Computed values

[r2SCAN on r2SCAN+rVV10 geometries] hydroxylated wurtzite ZnO(0001) surface with 5.6 OH per nm² in bridge sites, C atom (in C2H6GaO; bonded to 2 H, C and Ga) of the adsorbed product of the step O-GaEt2* + H2O → O-GaEt(OH)* + C2H6 (earlier: GaEt3 binds at O-H and loses Et as C2H6), adsorbate coverage of 0.92 per nm² (remark: the slab has an unscreened polarization field; the product may have lower forms): initial-state Bader charge of C (no core hole) = -0.35 e, final-state Bader charge of C, including the core-hole charge = -1.16 e, Bader electron gain ΔN of the adsorbate in response to core ionization (overestimates the transferred charge) = 0.22
[LDA on r2SCAN geometries] cubic Cu [Fm-3m, #225], shear displacement of 1/6[11-2] across the (111) slip plane, 3% tensile strain normal to the plane, including the work done against the constant normal stress (remark: not checked against measurements): unstable SFE with out-of-plane relaxation only = 161 mJ/m², γ-surface energy at the full slip vector, atoms relaxed only perpendicular to the slip plane = 39.4 mJ/m²
[RPBE on rescaled r2SCAN geometries] cubic RhAl [Pm-3m, #221], Cl bound to the Rh vacancy, Cl coordination: 8 Al + 5 Rh (remark: not checked against measurements; the small cell strains the interstitial, raising its energy): vacancy trapping energy of interstitial chlorine neglecting zero-point energy (positive when trapping is favorable) = 4.00 eV, trapping energy of interstitial chlorine at the vacancy (positive if trapping is favourable, including r2SCAN zero-point energy) = 4.04 eV
[DD-r2SCAN] GaN, Li replacing Ga adjacent to a N vacancy defect, total spin moment of 1 μB in the 0 charge state and 0 μB in the -1 charge state, with a metastable structure in the -1 charge state (remark: one charge is never the lowest (negative U)): acceptor ionization energy (0/1-) = 1.50 eV, (0/1-) thermodynamic transition level below the conduction band edge = 2.19 eV
[rev-vdW-DF2//r2SCAN+rVV10] non-crystalline HfO2 with 6.7 surface OH groups per square nanometer, reaction C4H9S* + H* → BuSH at a full inhibitor layer of butanethiol (bound by BuSH + OH* → C4H9S* + H2O; 3.3 per nm²), surface cell area 1.19 nm² (remark: r2SCAN+rVV10 missed its lab check on layers' densities and losses; one patch of a glass that a learned potential made): barrier height = 0.87 eV, reaction energy with products adsorbed = 0.87 eV, reaction energy ΔE, products fully separated = 2.21 eV, energy required to desorb the gaseous product = 1.35 eV
[r²SCAN] LaRh3B2 [P6/mmm]: a = 5.489 Å, c-axis lattice parameter = 3.136 Å; vs experiment: a = 5.486, c = 3.136 Å (hexagonal kagome-layered structure, powder X-ray diffraction refinement)
[CCSD(T)//ωB97X-D3(BJ)] gaseous SnMe(OH), name: hydroxo(methyl)tin (remark: not checked against measurements): IE_v = 8.56 eV, adiabatic ionization potential = 8.31 eV, electron affinity (vertical) = 0.48 eV, adiabatic electron affinity = 0.62 eV, negative-ion vertical detachment energy = 0.70 eV
[r2SCAN+rVV10] a single W adatom on Mo(110) under 3% of biaxial tension (remark: this method missed its lab check on metal adatoms): Ead, free-atom reference (negative for exothermic adsorption) = -6.614 eV
[r2SCAN+rVV10 + harmonic transition-state theory on rescaled rev-vdW-DF2 geometries and vibrations] outward diffusion of N at the Al/Sc-terminated Al3Sc(111) surface, the most weakly bound atom of an adsorbed layer of 4.6 N atoms/nm² (4 per cell), with the others left on the surface, from its most stable site up to 2.15 Å deep to that on the surface (remark: not checked against measurements): base-10 logarithm of the rate constant in s⁻¹ at 200 °C = 3.9, base-10 logarithm of the rate constant in s⁻¹ at 300 °C = 5.5, base-10 logarithm of the rate constant in s⁻¹ at 400 °C = 6.6
[LAK on r2SCAN geometries] amorphous Ga2O3, O atom (bonded to 2 Ga; 1.97 Å from the defect) at interstitial H (charge +1; as a hydroxyl; nearest metals Ga at 2.4 Å, Ga at 2.5 Å, Ga at 2.8 Å, Ga at 3.3 Å and Ga at 3.3 Å) (remark: such values missed their lab check; a learned potential made the glass; includes a lasting rearrangement of the glass): ¹⁷O quadrupole coupling C_Q (eQV_zz/h) = -6.37 MHz
[rev-vdW-DF2] dissociation of adsorbed NH2 into adsorbed NH and an adsorbed H atom on Si-terminated IrSi(011) (axes b < a < c) (remark: this method missed its lab check): transition-state energy relative to the adsorbed reactant = 1.59 eV
[r2SCAN-D4/SMD//B3LYP-D4 with 12 explicit outer waters] reaction [Ce(HO2)(H2O)7]³⁺ + HO2⁻ ⇌ [Ce(HO2)2(H2O)5]²⁺ + 2 H2O in aqueous solution, ligand, in any protonation state: peroxide (remark: the same calculation in ωB97M-V/SMD missed its lab check; the method's mean absolute error on like measurements is 1.9 log units): log K for binding at 25 °C = 12.0
[LAK ΔSCF on r2SCAN geometries] amorphous In-Ga-Zn oxide (In:Ga:Zn = 4:2:3), O atom (of a hydroxyl; neighbours Zn at 2.12 Å (which has 4 O), In at 2.22 Å (6 O), In at 2.38 Å (4 O); H at 0.975 Å; 0.98 Å from the defect) at interstitial H (charge -1; as a hydroxyl; nearest metals Zn at 2.7 Å, Ga at 2.7 Å, Zn at 2.7 Å, In at 2.8 Å and In at 3.0 Å) (remark: a learned potential made the glass; metals trap two of the electrons, and in HSE06 such forms are almost never as stable as charge +1; includes a lasting rearrangement of the glass; without the cell's charged background, about 0.2 eV higher per unit of positive charge): O 1s core-level binding energy shift relative to the O average in the defect-free film = 0.88 eV
[RPBE//r2SCAN+rVV10] S/Ni(100) with 16.7 S atoms nm⁻² adsorbed on the originally clean surface, removal of one surface atom as Ni(g), 0.96 nm² supercell (remark: not checked against measurements; a rebuilt layer, which a real surface needn't reach; an upper bound; its electronic state is in doubt): E_rem, lowest value among the sites found, any ligands sourced from the surface = 3.88 eV
[ωB97M-V/SMD//B3LYP-D4] aqueous cleavage of the Si-O bond of SiH2(SiH3)-OH (a cluster model of silicon) by HF with H3O⁺, associative reaction path, 1 M etchant as a preformed complex, 3 added explicit waters (remark: this method missed its lab check): gas-phase electronic component of the free-energy barrier at 25 °C = -17.8 kJ mol⁻¹, implicit solvation term in ΔG‡ (25 °C) = 6.5 kJ mol⁻¹, ZPE part of the Gibbs barrier (25 °C) = 6.9 kJ mol⁻¹, thermal enthalpy correction to ΔG‡ (excluding ZPE) at 25 °C = 0.2 kJ mol⁻¹, -TΔS term in the Gibbs free energy barrier at 25 °C = 49.9 kJ mol⁻¹
[HSE06 on r2SCAN geometries] amorphous In-Ga-Zn oxide (In:Ga:Zn = 2:1:2), O atom (bonded to 1 In, 2 Ga and 1 Zn at 1.89 to 2.48 Å), defect-free, quenched sample 4 (remark: such values missed their lab check; a learned potential made the glass; the sign means little, as η is near 1): ¹⁷O quadrupole coupling C_Q (eQV_zz/h) = -1.65 MHz